DFT results

orthorhombic barium titanium oxide (BaTiO3) (Amm2), ε_biax = -0.8% in the (001) plane by GW (G₀W₀@PBE) → calculated smallest direct gap 4.025 eV [observed: unstrained BaTiO3 (tetragonal, P4mm): smallest direct gap = 3.13 eV (single crystal, 298 K, from k^2 extrapolation, optical absorption edge)]
tetragonal GeSiC2 (P-4m2), ε_biax = -1.5% in the (001) plane by GW (G₀W₀@LDA) → calculated smallest direct gap 2.761 eV
tetragonal Ca2H2ClBr (P4mm), ε_biax = -2% in the (001) plane by HSE06 → calculated smallest direct gap 5.141 eV
orthorhombic yttrium monoaluminate (YAlO3) (Imma) by PBEsol → calculated smallest direct gap 4.340 eV
Rb2NiF6 (Fm-3m) by r2SCAN → calculated smallest direct gap 2.454 eV
β-trisilicon tetranitride (P63/m), -3% [1-100] uniaxial strain, lateral dimensions fixed by PBE0@PBE → calculated smallest direct gap 6.634 eV [observed: unstrained Si3N4 (cubic spinel, Fd-3m): band gap = 4.8 eV (powder, soft X-ray absorption and emission spectroscopy)]
β-YDS by HSE06 → calculated smallest direct gap 6.649 eV
wurtzite cuprous chloride (P63mc), -3% [11-20] uniaxial strain, lateral dimensions fixed by GFN1-xTB (tight binding) → calculated smallest direct gap 1.793 eV [observed: unstrained CuCl (F-43m): band gap = 3.31 eV]
CdMg3O4, free-standing 2D crystal by HSE06 → calculated smallest direct gap 3.875 eV
YTaO4 (P21/c) by PBEsol → calculated smallest direct gap 3.751 eV [observed: YTaO4 (C2/c): optical gap = 5.0 eV (single crystal, absorption edge from Tauc plots of polarized transmittance)]
orthorhombic BaAg2SnS4 (I222), ε_biax = +1% in the (001) plane by PBEsol → calculated smallest direct gap 0.744 eV
tetragonal SrAl2HfO6 (P4/mmm), under 15 GPa by revTPSS → calculated smallest direct gap 2.865 eV
rutile GeO2 (P42/mnm), +1% biaxial strain in the (001) plane by PBE → calculated smallest direct gap 1.295 eV [observed: unstrained GeO2 (rutile, P42/mnm): band gap = 4.6 eV (single crystal, spectroscopic ellipsometry)]
monoclinic CsRbLi4Cl6 (C2/m), ε_biax = -1% in the (001) plane by HSE06@PBE → calculated smallest direct gap 6.471 eV
InGaO3 (R3c) by HSE06@PBE → calculated smallest direct gap 3.382 eV [observed: InGaO3 (β-Ga2O3 type, C2/m): band gap = 3.3 eV (approximate)]
trigonal SiGe (P3m1), ε_biax = +2% in the (10-10) plane by GFN1-xTB (tight binding) (remark: doubtful: the gap is so narrow that the bands may be crossed or inverted) → calculated smallest direct gap 0.497 eV